DFT results

V2GeO in Cmmm, at 4 GPa
functional: DFT-PBEsol
density of states within about 0.2 eV of the Fermi level: 0.674 states/eV per atom

SbB7P8 in P-6m2
functional: vdW-DF-cx
theoretical band gap: 0.00 eV

Sn2Ge3SiN8 in Cm, under uniaxial strain of -1.2% in the [001] direction
functional: PW91
hole mass (harmonic mean over directions): 0.863 m_e

AlGaB2P4 in P-42m
functional: DFT (LDA)
formation energy: -0.26 eV/atom

MoSeTe, 2D form, +3% uniaxial strain along the shortest lattice vector, other dimensions fixed
functional: Stillinger-Weber (force field)
remark: without LO-TO splitting
highest zone-center phonon frequency: 379 cm-1

Ag3Li in I4/mmm, +1% isotropic strain within the (001) plane
functional: SevenNet-0 (machine-learned potential)
energy relative to the unstrained cell: 0.440 meV/atom
mean in-plane stress, positive in tension: 0.383 GPa

CsCl-type TlMg, (001) in-plane biaxial strain of +1.5%, no out-of-plane cell relaxation
functional: AM05+SOC
density of states within about 0.2 eV of the Fermi level: 0.384 states/eV per atom
mean Fermi velocity: 11.95 10⁵ m/s

AlCrNbC in P6_3mc
functional: MACE-MPA-0 (machine-learned potential)
volume: 13.0 Å³/atom

Al2Mn21B6 in Fm-3m
functional: DFT-PBE
formation energy: -0.21 eV/atom

VCrLa2O6 in P4/mmm
functional: vdW-DF-cx
remark: doubtful: it includes the strain energy of another functional's geometry
formation energy: -3.09 eV/atom

LuInO3 in P63/mmc
functional: HSE03
theoretical band gap: 3.07 eV

ZnCd2MgTe4 in Pm
functional: PBE0@PBE
theoretical band gap: 2.46 eV

In4P3N in P-43m
functional: DFT-PBE
Vickers hardness (empirical estimate): 4.926 GPa
longitudinal speed of sound in a polycrystal: 4.745 km/s
transverse speed of sound in a polycrystal: 2.555 km/s
elastic Debye temperature: 296.4 K

wurtzite ZnS in P6_3mc, -1.5% isotropic strain within the (0001) plane
functional: PBEsol+D3(BJ)
volume: 18.3 Å³/atom
experiment: unstrained ZnS (P63mc): volume 19.81 Å³/atom (diffraction)

ZrO2 in P42/nmc, -1% uniaxial strain along [001]
functional: HSE06@PBE
theoretical smallest direct gap: 6.120 eV
experiment: ZrO2 (tetragonal, P42/nmc): smallest direct gap 5.87 eV (film, nanostructure, 5 nm layers in Al2O3 nanolaminate, Al2O3 absorption subtracted, optical transmission and reflection)

SiC3 in Pmm2, at 2 GPa
functional: PBE+D3
density of states within about 0.2 eV of the Fermi level: 0.051 states/eV per atom

SnGeO4 in Cmmm
functional: MACE-MPA-0 (machine-learned potential)
volume: 11.1 Å³/atom

AlGa4P5 in R3m, +6.75% shear, axes [11-20] and [1-100]
functional: PET-OMat-S+D3(BJ) (machine-learned potential)
energy relative to the unstrained cell: 15.67 meV/atom
shear stress: 3.672 GPa

Sc2AlGa3N6 in Cm
functional: DFT-PBE
volume: 10.7 Å³/atom

TiCs2Cl6 in Fm-3m, at 4 GPa
functional: DFT-PBE
mean electron effective mass: 2.21 m_e

Al2CS in R3m, under uniaxial strain of -1% in the [1-100] direction
functional: DFT-PBE
remark: without LO-TO splitting
highest zone-center phonon frequency: 720 cm-1

AgGaSeTe, sheet, on the lattice of InGaSeTe
functional: DFT-PBEsol
theoretical band gap: 0.00 eV

K2O6BrCl in Cm
functional: DFT-PBE
formation energy: -0.76 eV/atom

AlInSc2N4 in P2/m, -1% isotropic strain within the (001) plane
functional: DFT (LDA)
static dielectric constant: 43.7